DFT results

When YZrFeGe₂ (space group C2/m) is calculated with r²SCAN, the average DOS within approximately ±0.2 eV of the Fermi level is 0.629 states/eV per atom.

When U₂Nb (space group I4/mmm) is calculated with optPBE-vdW, the formation enthalpy is 0.1 eV atom⁻¹.

When Mn5Te4 (space group I4/m) is calculated with r²SCAN, the average DOS within approximately ±0.2 eV of the Fermi level is 0.682 states/eV per atom, the spin polarisation of the electronic states near the Fermi level is 4.04 % and the largest single-site spin moment (m_max) is 3.259 Bohr magnetons.

When Al7PSb6 (space group I-4m2) is calculated with GGA-PBEsol, the conduction-band effective mass is 0.21 m_0.

When La₃CuPbSe₇ (space group P6₃) is calculated with PET-OMat-S (machine-learned potential) (remark: without LO-TO splitting), the maximum zone-center phonon frequency (no LO-TO splitting) is 213 1/cm.

We ran SCAN+rVV10 on Ti4CoCu (space group P4/mmm) (+1% biaxial strain in the (110) plane) and found that its total magnetic moment per atom is 0.1 μB/atom.

We ran GGA-PBEsol on Tl₂SbBi (space group R3m) and found that its average DOS within approximately ±0.4 eV of the Fermi level is 0.213 states/eV per atom and its relative energy vs. P-4m2 ordering is 0.465 meV per atom.

We ran r²SCAN on Ba2Ni2Al (space group Immm) and found that its mean atomic volume is 26 A^3/atom.

When Ti₃IrCo₂ (space group P-3m1) is calculated with GGA-PBEsol, the formation enthalpy is -0.6 eV atom⁻¹.

We ran GW (G₀W₀@r²SCAN) on RbBaCl₃ (space group R-3) and found that its calculated energy gap is 8.1 eV.

We ran GGA-PBEsol on ordered Mg₀.₆Zn₀.₄S₀.₂Te₀.₈ (space group R3m) and found that its mean atomic volume is 29 A^3/atom.

When Zr₃Se (space group Cmcm) (ε_[010] = +1.5%, uniaxial) is calculated with GGA-PBEsol, the average DOS within approximately ±0.2 eV of the Fermi level is 0.653 states/eV per atom, the strain energy is 2.038 meV per atom and the applied uniaxial stress (σ > 0 for tension) is 2.085 GPa.

When Ag₄Zn₅Al (space group P4/mmm) is calculated with MACE-MPA-0 (machine-learned potential), the bulk modulus B is 76 GPa.

We ran AM05 on Co₂NiPt₂ (space group R3m) (in the unit cell of Co₂NiAl₂) and found that its average DOS within approximately ±0.2 eV of the Fermi level is 1.760 states/eV per atom, its spin polarisation of the electronic states near the Fermi level is -63.65 % and its largest single-site spin moment (m_max) is 1.797 Bohr magnetons.

We ran r²SCAN on A15 Cr₃Ge (+1% strain along [111], no Poisson relaxation) and found that its average DOS within approximately ±0.2 eV of the Fermi level is 0.727 states/eV per atom, its strain energy is 1.510 meV per atom and its applied uniaxial stress (σ > 0 for tension) is 4.272 GPa.

We ran r²SCAN+D3(BJ) on C₁₆H₁₀ZnN₄O₂ (space group P-1) (ε_[100] = +2.4%, uniaxial) (remark: doubtful) and found that its conduction-band effective mass is 6.00 m_0.

We ran r²SCAN on Au₂AgSb (space group P4/mmm) and found that its ρ is 11.91 g/cm3, its ⟨d_NN⟩ is 2.746 angstrom, its lattice parameter along the a axis is 3.978 angstrom, its lattice parameter c is 5.492 angstrom and its mean distance between the silver site and the 6 closest atoms is 2.791 angstrom.

We ran GGA-PBEsol on TaMnNi5Rh (space group Pmmm) (+1.6% uniaxial strain along [010]) and found that its reflectivity at 589 nm is 64.52 %, its refractive index at 589 nm is 4.295, its 589 nm extinction coefficient is 4.515, its refractive index at 193 nm is 1.065 and its 193 nm extinction coefficient is 2.150.

When Ag₃AsSe₃ (space group R3c) is calculated with rSCAN, the calculated direct gap E_g,dir is 1.427 eV.

When Ca₃Y (space group P4/mmm) is calculated with r²SCAN, the average DOS within approximately ±0.2 eV of the Fermi level is 1.655 states/eV per atom, the mean Fermi velocity ⟨v_F⟩ is 2.176 10⁵ m/s and the energy per atom referenced to the P4/nmm structure is 59.41 meV per atom.

We ran GGA-PBEsol on Pd₂CuGe (space group Pmmn) and found that its formation enthalpy is -0.3 eV atom⁻¹.

When PbHOBr (space group P6₃mc) is calculated with r²SCAN, the harmonic mean of the directional hole effective masses is 1.739 m_0, the arithmetic mean of the Voigt and Reuss shear moduli is 12.29 GPa, the Young's modulus (Voigt–Reuss–Hill average) is 33.49 GPa, the elastic stiffness coefficient c11 is 56.38 GPa and the elastic stiffness coefficient c12 is 36.20 GPa.

We ran r²SCAN on W3MoCu2Co10 (space group P4/mmm) (at 5 GPa) and found that its volumetric strain is -1.811 %.

We ran GGA-PBEsol on L12 CoPt₃ (ε_[110] = -0.75%, uniaxial) and found that its mean atomic volume is 14 A^3/atom. In experiments on unstrained CoPt3 (Pm-3m), the volume is 14.06 Å³/atom (diffraction).

We ran DFT-LDA on LaAlCl₆ (space group C2) and found that its calculated direct gap E_g,dir is 4.172 eV.

When SnSTe (space group F-43m) (in the unit cell of ReSTe) is calculated with PET-OMAD-S (machine-learned potential), the longitudinal wave velocity of the polycrystalline aggregate is 4.566 km/s, the v_t (polycrystal) is 1.808 km/s and the Debye characteristic temperature from elastic data is 220.8 K.

When HfSnS₃Te (space group P3m1) is calculated with DFT-LDA, the average DOS within approximately ±0.2 eV of the Fermi level is 0.269 states/eV per atom.

When Ag₂AlGaGeO₆ (space group C2) is calculated with MACE-MPA-0 (machine-learned potential), the mean atomic volume is 13 A^3/atom.

When MgYRh₂Si₂ (space group P-3m1) is calculated with HSE, the average DOS within approximately ±0.2 eV of the Fermi level is 0.310 states/eV per atom, the arithmetic mean of the Voigt and Reuss shear moduli is 67.59 GPa, the Young's modulus (Voigt–Reuss–Hill average) is 171.2 GPa, the elastic stiffness coefficient c11 is 245.9 GPa, the elastic stiffness coefficient c12 is 95.21 GPa and the elastic stiffness coefficient c13 is 65.28 GPa.

When Ta₃NbW₂C₃ (space group P3m1) (ordering with P3m1 symmetry, 25% of pairs unlike) is calculated with r²SCAN+SOC, the mean atomic volume is 13 A^3/atom.

We ran mBEEF on PbBr₄ (space group C2/c) (under 8 GPa) (remark: doubtful) and found that its conduction-band effective mass is 1.21 m_0.

We ran GGA-PBEsol on Ba₂LaAcO₄Cl₂ (space group Amm2) and found that its formation enthalpy is -3.0 eV atom⁻¹.